At the hybrid DFT (HSE06) level, the (110) surface of Cu2SiS3 (space group Cmc21) (5.4 Å film) shows an ionization energy of 6.15 eV.
According to DFT (LDA), the (110) surface of Mg4ZrAg5 (space group P4/mmm) (9.0 Å film) has a work function of 4.17 eV.
According to LC-ωPBE+SOC, monoclinic In2Ga2Se3Te (space group Pm) has a calculated widest gap near the Fermi level of 5.263 eV and a calculated gap between filled and empty levels of 5.263 eV.
According to TPSS, the monoclinic Al6AsSb5 (100) surface (space group C2) (19.3 Å thin film) has an electron affinity of 4.22 eV.
At the PET-OMAD-S (machine-learned potential) level, orthorhombic intermetallic SrCaIr4In4 (space group Cmmm) shows a volume of 21.6 Å³/atom.
At the HISS level, the monoclinic intermetallic SrCa2Cu9 (100) surface (space group C2/m) (12.6 Å thin film) (remark: doubtful: the k-mesh, or the interpolation on it, may be too coarse) shows a density of states within about 0.2 eV of the Fermi level of 0.267 states/eV per atom.
According to WC, the monoclinic Ga4Se3Te3 (010) surface (space group Cm) (6.1 Å thin film) has a calculated smallest direct gap of 1.419 eV.
According to DFT (PBEsol), MgZrTiO5 (space group C2/m) has a shear modulus (Hill average) of 61.32 GPa, a Young's modulus (Hill average) of 162.9 GPa, a Poisson's ratio (Hill average) of 0.328, a longitudinal speed of sound in a polycrystal of 7.654 km/s and a transverse speed of sound in a polycrystal of 3.870 km/s.
At the GW (G0W0 from HSE06) level, Al substituting for Ga (site 4 of 4) in Ga2PAs (space group Pmc21) (6.25% Al) (remark: doubtful: differences from other cells or methods may come from unequal k-meshes, smearings or other settings) shows a calculated widest gap near the Fermi level of 1.876 eV and a calculated gap between filled and empty levels of 1.876 eV. Experiment gives undoped Ga2PAs (alloy, F-43m) a band gap of 2.0 eV (300 K).
At the MS-PBEl level, the rhombohedral rhodium palladium oxide RhPdO2 (10-10) surface (space group R-3m) (3.5 Å thin film) shows a calculated band gap of 0.00 eV. In the lab, bulk RhPdO2 (R-3m) shows a band gap of 0 eV (metallic, no gap).
According to r²SCAN+rVV10, tetragonal intermetallic CrCuAl (space group P4/nmm) has a density of states within about 0.4 eV of the Fermi level of 0.410 states/eV per atom.
At the vdW-DF3-opt2 level, phosphorus at the arsenic position (P_As) (9-fold site) in hexagonal calcium palladium arsenide CaPd6As4 (space group P-6m2) (sublattice concentration 1/12) shows a density of states within about 0.4 eV of the Fermi level of 0.549 states/eV per atom.
At the DFT (PBEsol) level, the (110) surface of CaV3O8 (space group C2/m) (14.0 Å film) shows a density of states within about 0.2 eV of the Fermi level of 0.295 states/eV per atom, a spin polarisation near the Fermi level of 97.32 % and a largest spin moment on one atom of 0.544 μB.
According to MACE-MPA-0 (machine-learned potential), a neutral tantalum monovacancy (V_Ta) (next to 8 Ta) in triclinic intermetallic Ta10Nb3 (space group P-1) (tantalum-rich, 26 atoms/cell) has a formation energy of 2.80 eV.
According to DFT (r2SCAN), the (100) surface of Fe2Pd3Ni (space group C2/m) (7.9 Å film) has a work function of 4.13 eV.
According to DFT (r2SCAN), a (010)-oriented surface of monoclinic rubidium hyperoxide (RbO2) (space group C2/c) (9.0 Å thin film) has a work function of 3.81 eV.
At the DFT (r2SCAN) level, monoclinic strontium tin oxide Sr2Sn3O8 (space group C2/m) shows an onset of strong absorption (10 per μm) of 4.511 eV, a reflectance at 589 nm of 9.623 %, a refractive index at 589 nm of 1.899, an extinction coefficient at 589 nm of 0.000, a refractive index at 193 nm of 2.109 and an extinction coefficient at 193 nm of 0.381.
According to MEAM (force field), triclinic intermetallic V2Ni13 (space group P-1) has a volume of 11.6 Å³/atom.
At the DFT (r2SCAN) level, the cubic intermetallic VRuIrGa (110) surface (space group F-43m) (8.5 Å thin film) shows a work function of 4.72 eV.
At the DFT (PBEsol) level, the trigonal aluminum tin oxide AlSnO3 (10-11) surface (space group P-31m) (10.8 Å thin film) shows an electron affinity of 5.47 eV.
According to DFT (PBEsol), a neutral aluminum-on-arsenic antisite (Al_As) (site 2 of 2) in orthorhombic Al2AsSb (space group Pmm2) (48-atom cell, chemical potentials of the pure elements) (remark: doubtful) has a formation energy of 3.17 eV.
At the rMS-RPBEl level, a neutral oxygen monovacancy (V_O) (next to 1 Li and 1 Ta) in trigonal lithium barium tantalum oxide LiBa3Ta2O9 (space group P-3m1) (30-atom cell, chemical potentials of the pure elements) (remark: doubtful: it includes the strain energy of another functional's geometry) shows a formation energy of -0.59 eV.
According to PET-OMat-S (machine-learned potential), tetragonal nickel zirconium phosphide NiZrP2 (space group P4/nmm) has a volume of 14.5 Å³/atom.
At the hybrid DFT (HSE06) level, the (100) surface of YInV2O8 (space group I-4m2) (3.5 Å film) shows a calculated band gap of 3.80 eV.